Simulation summary

Compound	Symmetry	Method	Cell volume per atom [Å^3/atom]	lab value
Hf4PdAg	P4/mmm	r2SCAN+rVV10	19.6	-
Nb₂InB (niobium indium boride)	P6₃/mmc	r2SCAN	16.5	-
YZn₃ intermetallic	Pnma	r2SCAN	18.0	volume = 18.62 Å³/atom (diffraction)
Ba₆IrO₂ (barium iridium oxide)	C2/c	r2SCAN	44.4	-
PtAs2	Pa-3	r2SCAN	18.1	volume = 17.70 Å³/atom (diffraction)
NbPd₂Zn intermetallic	P4/mmm	r2SCAN	15.0	-
lanthanum polyphosphate (LaP₃O₉)	C222₁	HSE06	14.1	volume = 13.90 Å³/atom (diffraction)
Ge2As2O7	C2/c	HSE06	20.7	-